Crystal	Space group	Case	measured	Method	Remark	Result
orthorhombic AgLaSrS<sub>2</sub>Te	Cmcm	Bi substituting for Te, 25% Bi	-	r²SCAN	doubtful: the k-mesh, or the interpolation on it, may be too coarse	calculated widest gap near the Fermi level 0.633 eV
Ba2Sc2O5	P4/mmm	Pb substituting for Ba (8-fold site), 1 in 8	-	DD-r²SCANH	-	calculated widest gap near the Fermi level 3.826 eV; calculated gap between filled and empty levels 3.826 eV
tetragonal SnSc<sub>6</sub>MgN<sub>8</sub>	P-42m	C substituting for N (next to 1 Mg and 3 Sc), 1 in 16	-	HSE	-	calculated widest gap near the Fermi level 1.516 eV; calculated gap between filled and empty levels 1.516 eV; net spin moment of the cell 1 μB; largest spin moment on one atom 0.356 μB
wolframite-type NbScO<sub>4</sub>	-	In substituting for Nb, 1 in 4	NbScO4 (P2/c): optical gap 4.8 eV (from a fit with excitons, not a Tauc plot, at room temperature, by diffuse reflectance, on a powder)	evGW0@r²SCAN	-	calculated widest gap near the Fermi level 3.510 eV; calculated gap between filled and empty levels 1.183 eV